Simulation summary

Within r²SCAN+D3(BJ), Mo₃ReS₈ (space group Pmm2) (+1.6% biaxial strain in the (010) plane, other dimensions held) is found to have a density of electronic states g(E) within roughly 0.4 eV on either side of the Fermi level of 0.308 states/eV per atom, an E$_{strain}$ of 5.676 meV atom⁻¹ and a mean in-plane normal stress in the tension-positive convention of 3.176 GPa.

Within SevenNet-0 (machine-learned potential), YTiCoNi (space group Pmc2$_1$) is found to have an E$_{form}$ of -0.24 eV/atom.

cubic perovskite CsCaF3 (space group Pm-3m) was studied in LDA (remark: without LO-TO splitting), where its highest Γ-point phonon frequency equals 408 1/cm.

TiOHCl (space group Pmm2) (+1.6% biaxial strain in the (001) plane) was studied in LDA, where its theoretical bandgap equals 0.00 eV.

AlTaS4 (space group Cmmm) (+2% uniaxial strain along [100]) was studied in PBEsol, where its a equals 8.170 Å, its b-axis length equals 8.460 Å, its c equals 3.418 Å, its mass density equals 4.725 g/cm3, its mean NN distance equals 2.373 Å and its minimum first-shell distance around S equals 2.338 Å.

Within PBE, HfGeSi$_2$O$_8$ (space group I$\bar{4}$m2) is found to have an E$_{form}$ of -2.48 eV/atom.

Within PET-MAD-S 1.6 (machine-learned potential), B2 MgSc (space group Pm$\bar{3}$m) (under uniaxial strain of -2% in the [110] direction) is found to have an E$_{strain}$ of 2.243 meV atom⁻¹ and a uniaxial stress (+ tensile, − compressive) of -1.504 GPa.

Within PBEsol, Ag$_3$Cu$_3$Al$_2$ (space group R$\bar{3}$m) (under biaxial strain of -2.4% in the (0001) plane) is found to have a cell volume per atom of 13.8 Å3/atom.

ordered Sn$_{0.2}$Si$_{0.8}$C (space group I$\bar{4}$m2) (under an applied pressure of 15 GPa) was studied in PBEsol, where its cell volume per atom equals 10.6 Å3/atom.

Within r²SCAN+rVV10, ordered GeS$_{0.25}$Te$_{0.75}$ (space group Pm) is found to have an E$_{form}$ of -0.07 eV/atom.

Within LDA, ordered SrZr$_{0.5}$Ti$_{0.5}$O$_3$ (space group P4/mmm) (under an applied pressure of 5 GPa) is found to have a m$_e$* of 0.52 m_0.

Zr2S3Se (space group P3m1) was studied in PBE+D3(BJ) (remark: doubtful), where its one-third of the trace of the high-frequency dielectric tensor equals 11.63.

In experiments on VN (NaCl type, Fm-3m), the band gap is 0 eV (a metal, no gap). VN (space group P6$_3$/mmc) was studied in AM05, where its theoretical bandgap equals 0.00 eV.

YNi9In2 (space group P4/mbm) was studied in PBE, where its max. atomic spin moment m$_s$ equals 0.210 μ_B.

WN (space group P6$_3$mc) (under biaxial strain of -2.4% in the (0001) plane) was studied in PBEsol (remark: without LO-TO splitting), where its highest Γ-point phonon frequency equals 750 1/cm.

A sheet of MoWSe4 was studied in PBE, where its a equals 3.294 Å, its b-axis length equals 5.955 Å, its mean NN distance equals 2.554 Å and its thickness d from the bottommost to the topmost atom equals 3.766 Å.

Within PBE, NbWO5 (space group I4mm) is found to have a cell volume per atom of 18.7 Å3/atom.

MgCdTe2 (space group P3m1) (+0.75% biaxial strain in the (0001) plane) was studied in PET-MAD-S 1.6 (machine-learned potential), where its cell volume per atom equals 34.8 Å3/atom.

Within PBEsol, ordered Mn$_3$Ga$_{0.5}$Al$_{0.5}$ (space group Cmmm) (under biaxial strain of +0.8% in the (001) plane) is found to have a maximum distance from Ga to its first-shell neighbors of 2.657 Å and an ε$_{zz}$ (z normal to the (001) plane) of -0.446 %.

KZnF$_3$ (space group Pm$\bar{3}$m) (same cell size and shape as KCdF$_3$) was studied in r2SCAN (remark: doubtful), where its hole effective mass (harmonic mean over directions) equals 1.536 m_0.

Within LDA, ordered In$_{0.75}$Ga$_{0.25}$Se (space group I$\bar{4}$2m) (under biaxial strain of +0.5% in the (001) plane) is found to have an a of 7.843 Å, a c of 6.425 Å, a mass density of 6.134 g/cm3, a mean NN distance of 2.642 Å, a minimum first-shell distance around In of 2.588 Å and a maximum distance from In to its first-shell neighbors of 3.379 Å.

Sr2HfZrO6 (space group Pmm2) (at 9 GPa) was studied in optB88-vdW (remark: doubtful), where its theoretical direct band gap equals 3.767 eV.

Within HSE06@PBE, CaCdZnO3 (space group P3m1) is found to have a theoretical bandgap of 1.95 eV.

In experiments on BaSe (Fm-3m), the volume is 35.94 Å³/atom (diffraction). Within r2SCAN, B1 BaSe is found to have a cell volume per atom of 36.7 Å3/atom.